{"formula": "γ-copper monobromide", "case": "uniaxially strained by +1.6% along [110]", "xc": "GFN1-xTB (tight binding)", "cell volume per atom [Å3/atom]": 24.6, "measured": "unstrained CuBr (F-43m): volume 23.03 Å³/atom (diffraction)"}
{"formula": "WMo₂VS₈", "sg": "Imm2, #44", "case": "-2.4% (010) biaxial strain", "xc": "rev-vdW-DF2", "cell volume per atom [Å3/atom]": 17.0}
{"formula": "cuprite-type disilver oxide", "xc": "PBE+U", "cell volume per atom [Å3/atom]": 18.6, "measured": "volume 17.50 Å³/atom (diffraction)"}
{"formula": "ordered Mo₀.₅W₀.₅", "sg": "P3m1, #156", "xc": "DFT-PBEsol", "cell volume per atom [Å3/atom]": 15.9}
{"formula": "Zn₂SbBr", "sg": "R3̄m, #166", "xc": "DFT-r2SCAN", "cell volume per atom [Å3/atom]": 23.6}
{"formula": "LiCaGa", "sg": "P6̄m2, #187", "xc": "DFT-r2SCAN", "cell volume per atom [Å3/atom]": 23.3}
{"formula": "Ru2IrCo", "sg": "P3m1", "case": "+1% biaxial strain in the (0001) plane", "xc": "DFT-PBE", "cell volume per atom [Å3/atom]": 13.6}
{"formula": "FeCoAgPb", "sg": "F-43m", "case": "at 6 GPa", "xc": "CHGNet 0.3.0 (machine-learned potential)", "cell volume per atom [Å3/atom]": 16.0}
{"formula": "cubic zinc monosulfide", "xc": "DFT-PBE", "cell volume per atom [Å3/atom]": 20.5, "measured": "volume 19.78 Å³/atom (diffraction)"}
{"formula": "AuAsP2S7", "sg": "C2", "xc": "SevenNet-l3i5+D3(BJ) (machine-learned potential)", "cell volume per atom [Å3/atom]": 22.4}
{"formula": "AlB₃N₂As₂", "sg": "Pmm2, #25", "case": "at p = 6 GPa", "xc": "DFT (LDA)", "cell volume per atom [Å3/atom]": 11.8}
{"formula": "Hf2CoPtSi4", "sg": "Pm", "case": "+3% biaxial strain in the (001) plane", "xc": "DFT (LDA)", "cell volume per atom [Å3/atom]": 15.5}
{"formula": "LaYAl₂O₆", "sg": "R32, #155", "case": "-0.8% (0001) biaxial strain", "xc": "DFT-PBE", "cell volume per atom [Å3/atom]": 10.7}
{"formula": "ordered In₀.₅Ga₀.₅N", "sg": "Cm, #8", "case": "uniaxially strained by -3% along [001]", "xc": "PET-MAD-S 1.6 (machine-learned potential)", "cell volume per atom [Å3/atom]": 13.2}
{"formula": "1T-hafnium(IV) selenide", "sg": "P3̄m1, #164", "xc": "rev-vdW-DF2", "cell volume per atom [Å3/atom]": 25.3}
{"formula": "ordered W₀.₅Mo₀.₅S₀.₅Te₁.₅", "sg": "Imm2, #44", "case": "-3% (010) biaxial strain", "xc": "rev-vdW-DF2", "cell volume per atom [Å3/atom]": 22.8}
{"formula": "ordered Cd₀.₃₇₅Hg₀.₃₇₅Zn₀.₂₅Se", "sg": "Cmm2, #35", "case": "+2.4% (001) biaxial strain", "xc": "DFT-PBEsol", "cell volume per atom [Å3/atom]": 27.1}
{"formula": "cubic perovskite potassium tin triiodide", "case": "at p = 8 GPa", "xc": "DFT-r2SCAN", "cell volume per atom [Å3/atom]": 36.9}
{"formula": "ordered In₀.₈Al₀.₂As", "sg": "Cm, #8", "case": "uniaxially strained by -1.5% along [010]", "xc": "DFT-PBEsol", "cell volume per atom [Å3/atom]": 26.9}
{"formula": "Ti₆AlSb", "sg": "P6̄m2, #187", "case": "at p = 7.5 GPa", "xc": "DFT-PBE", "cell volume per atom [Å3/atom]": 16.3}
{"formula": "LiFe₆P₄", "sg": "P6̄m2, #187", "xc": "DFT-PBE", "cell volume per atom [Å3/atom]": 11.4}
{"formula": "HInO2", "sg": "Pnnm", "xc": "SevenNet-l3i5 (machine-learned potential)", "cell volume per atom [Å3/atom]": 10.2, "measured": "HInO2 (Pmn21): volume 9.80 Å³/atom (diffraction)"}
{"formula": "ordered Ta₀.₂₅Nb₀.₇₅P", "sg": "Pm, #6", "case": "uniaxially strained by -0.5% along [001]", "xc": "DFT-PBE", "cell volume per atom [Å3/atom]": 17.2}
{"formula": "fluorite-type PtGa₂", "sg": "Fm3̄m, #225", "case": "+0.8% (001) biaxial strain", "xc": "DFT-r2SCAN", "cell volume per atom [Å3/atom]": 17.5, "measured": "unstrained PtGa2 (Fm-3m): volume 17.21 Å³/atom (diffraction)"}
{"formula": "WRuIrCo", "sg": "Pmmm", "xc": "MACE-MPA-0 (machine-learned potential)", "cell volume per atom [Å3/atom]": 13.6}
{"formula": "Ba₄HfO₆", "sg": "R3̄c, #167", "case": "+0.5% (0001) biaxial strain", "xc": "PET-OMat-S+D3(BJ) (machine-learned potential)", "cell volume per atom [Å3/atom]": 18.6}
{"formula": "Cs₂AuSbI₆", "sg": "P4/mmm, #123", "xc": "DFT-PBEsol", "cell volume per atom [Å3/atom]": 41.1}
{"formula": "SnSi₅", "sg": "P3m1, #156", "xc": "GFN1-xTB (tight binding)", "cell volume per atom [Å3/atom]": 23.4}
{"formula": "HfNbAlC", "sg": "P6̄m2, #187", "case": "ordering with P6̄m2 symmetry, 33% of pairs unlike", "xc": "DFT-PBE", "cell volume per atom [Å3/atom]": 15.6}
{"formula": "PbFCl-type neodymium oxide chloride", "xc": "PET-OMat-S (machine-learned potential)", "cell volume per atom [Å3/atom]": 18.9, "measured": "volume 18.25 Å³/atom (diffraction)"}
{"formula": "rock salt sodium iodide", "xc": "DFT-PBEsol", "cell volume per atom [Å3/atom]": 32.7, "measured": "volume 33.90 Å³/atom (diffraction)"}
{"formula": "Fe₃Se₄ (triiron tetraselenide)", "sg": "C2/m, #12", "case": "+1.6% (010) biaxial strain", "xc": "CHGNet 0.3.0 (machine-learned potential)", "cell volume per atom [Å3/atom]": 17.1, "measured": "unstrained Fe3Se4 (C2/m): volume 17.70 Å³/atom (diffraction)"}